At the GW (G₀W₀@LDA) level, cubic perovskite STO ((001)-plane biaxial strain: -1%) shows a calculated direct band gap of 3.846 eV. As measured, unstrained SrTiO3 (cubic perovskite, Pm-3m) has a smallest direct gap of 3.77 eV (single crystal, 300 K, spectroscopic ellipsometry).
At the r²SCAN+D3(BJ) level, WMoS2Se2 [Pm] (+1.5% biaxial strain in the (001) plane) shows a cell volume per atom of 19.6 Å^3/atom.